DFT results

AlInPt in F-43m, under biaxial strain of +2.4% in the (001) plane by PET-OMat-S (machine-learned potential) → lowest q = 0 optical phonon frequency ν_opt (minus sign if imaginary) 144.8 cm-1
ordered Zr0.5Ti0.5O2 in P21/m, external pressure of 9 GPa by GGA-PBEsol → m_e* 1.66 m₀
Al3AsGaSb3 in Cm, under biaxial strain of +1% in the (100) plane by GLLB-SC → m_e* 0.09 m₀
ordered Ge0.25Sn0.75O2 in C2/m by GGA-PBEsol → compression modulus 197 GPa
Sb2Se5Sn2 in Cm, under uniaxial strain of -2% in the [100] direction by GGA-PBE → atomic volume 29.0 Å^3/atom
Hg2STe in P3m1, +2% uniaxial strain along [0001], other dimensions held by PW91 → energy relative to the unstrained structure 2.604 meV/atom, uniaxial tensile stress (negative in compression) 1.395 GPa
titanium orthosilicate in Cmmm, under biaxial strain of +1.5% in the (001) plane by LDA → atomic volume 9.1 Å^3/atom
FeNiSn2 in P6/mmm, external pressure of 6 GPa by GGA-PBE → D(E) averaged from about 0.4 eV below to about 0.4 eV above E_F 0.713 states/eV per atom, near-E_F spin polarization -23.46 %, maximum local spin moment 1.656 μB
S8Sn3Zr in R-3m by GGA-PBE → ΔH_f -0.61 eV per atom
In4TeSe2S in P3m1, P3m1 order with 12% unlike pairs by r2SCAN+rVV10 (remark: doubtful: it includes the strain energy of another functional's geometry) → relative energy taking the P3m1 atomic ordering with 0% unlike-species pairs as zero -0.231 meV/atom
1T-platinum ditelluride by LDA+SOC → D(E) averaged from about 0.2 eV below to about 0.2 eV above E_F 0.466 states/eV per atom, Fermi velocity averaged over the Fermi surface 5.278 10⁵ m/s
ordered RuGe0.25Si0.75 in R3 by r²SCAN (remark: without LO-TO splitting) → highest optical phonon frequency at Γ 436 cm-1
C54 titanium digermanide by optB88-vdW → ΔH_f -0.31 eV per atom
Ga3Li in Pm-3m, -0.8% biaxial strain in the (111) plane by PET-OMAD-S (machine-learned potential) → energy relative to the unstrained structure 0.432 meV/atom, mean in-plane normal stress in the tension-positive convention -0.584 GPa
O6PbSrZr2 in I-42m, under biaxial strain of +1.5% in the (001) plane by GGA-PBEsol → lowest q = 0 optical phonon frequency ν_opt (minus sign if imaginary) -105.9 cm-1
Cl6GeK2Sn in Pm, under biaxial strain of +1.5% in the (100) plane by r²SCAN → lattice parameter a 5.689 Å, unit-cell edge length b 7.080 Å, c 7.961 Å, volumetric mass density 2.609 g/cm3, average distance from each atom to its closest neighbor 2.591 Å, shortest Cl–X distance (X in the first shell) 2.325 Å
ThOs2Si2 in I4/mmm, +3% uniaxial strain along [001], other dimensions held by r²SCAN → D(E) averaged from about 0.2 eV below to about 0.2 eV above E_F 0.517 states/eV per atom, energy relative to the unstrained structure 13.05 meV/atom, uniaxial tensile stress (negative in compression) 7.500 GPa
wurtzite mercuric sulfide, under uniaxial strain of -1.2% in the [11-20] direction by GGA-PBE → lattice parameter a 4.253 Å, c 6.948 Å, volumetric mass density 7.166 g/cm3, average distance from each atom to its closest neighbor 2.593 Å, shortest S–X distance (X in the first shell) 2.593 Å, maximum distance from S to its first-shell neighbors 2.606 Å; vs expt.: unstrained HgS (cinnabar, P3121): density = 8.176 g/cm³
I2SSb2Se in Pmn21, under biaxial strain of -3% in the (001) plane, other dimensions fixed by PET-MAD-S 1.6+D3(BJ) (machine-learned potential) → energy relative to the unstrained structure 10.52 meV/atom, mean in-plane normal stress in the tension-positive convention -1.983 GPa
As2B3P in Imm2 by GGA-PBEsol → harmonic mean of the directional hole effective masses 0.257 m₀
NbN in I41md by GGA-PBE → volumetric mass density 8.104 g/cm3, average distance from each atom to its closest neighbor 2.225 Å, lattice parameter a 2.912 Å, c 10.34 Å, ⟨d⟩ from the N site to its 6 NNs 2.240 Å; vs expt.: NbN (phase not stated): density = 8.4 g/cm³ (298 K)
B6Ba3Ge2O16 in P-1, under biaxial strain of -2% in the (001) plane by PET-OMAD-S (machine-learned potential) → energy relative to the unstrained structure 5.130 meV/atom, mean in-plane normal stress in the tension-positive convention -3.682 GPa
MgPb in Pmma, -1.5% biaxial strain in the (001) plane by GGA-PBE → atomic volume 26.5 Å^3/atom
FeNiPt2 in P4/mmm by LDA (remark: doubtful: it includes the strain energy of another functional's geometry) → ΔH_f -0.12 eV per atom
ordered In0.5Al0.5P in P-4m2, +2.4% strain along the [001] axis, no transverse cell relaxation by GW (G₀W₀@PBE) → calculated minimum vertical band gap 2.294 eV; vs expt.: In0.5Al0.5P (zincblende random alloy, F-43m): smallest direct gap = 2.6 eV (film, low-temperature optical absorption)
Br3CsV in P63/mmc, under biaxial strain of +3% in the (10-10) plane by GGA-PBEsol (remark: not the ground state) → c 6.577 Å, volumetric mass density 4.384 g/cm3, average distance from each atom to its closest neighbor 2.829 Å, shortest Cs–X distance (X in the first shell) 3.693 Å, maximum distance from Cs to its first-shell neighbors 4.039 Å, (10-10) out-of-plane strain -1.565 %; vs expt.: unstrained Br3CsV (CsNiCl3 type, P63/mmc): a = 7.56, c = 6.32 Å
Ca2NaO10Sb3 in P4/mmm by GGA-PBE → atomic volume 14.4 Å^3/atom
Cl6CsPtRb in F-43m, external pressure of 4.5 GPa by LDA → atomic volume 22.2 Å^3/atom
ClLi4N in R-3m, under biaxial strain of -2% in the (0001) plane by GGA-PBEsol → energy relative to the unstrained structure 4.329 meV/atom, mean in-plane normal stress in the tension-positive convention -2.559 GPa
MoN2Ti in P-6m2, at the lattice parameters of ZrMoN2 by optB88-vdW → D(E) averaged from about 0.2 eV below to about 0.2 eV above E_F 0.527 states/eV per atom, Fermi velocity averaged over the Fermi surface 3.361 10⁵ m/s
ordered Cs0.5Rb0.5I in P-3m1 by GGA-PBEsol → ΔH_f -1.65 eV per atom
PbPt6Si2 in P-6 by GGA-PBE (remark: doubtful: it includes the strain energy of another functional's geometry) → ΔH_f -0.39 eV per atom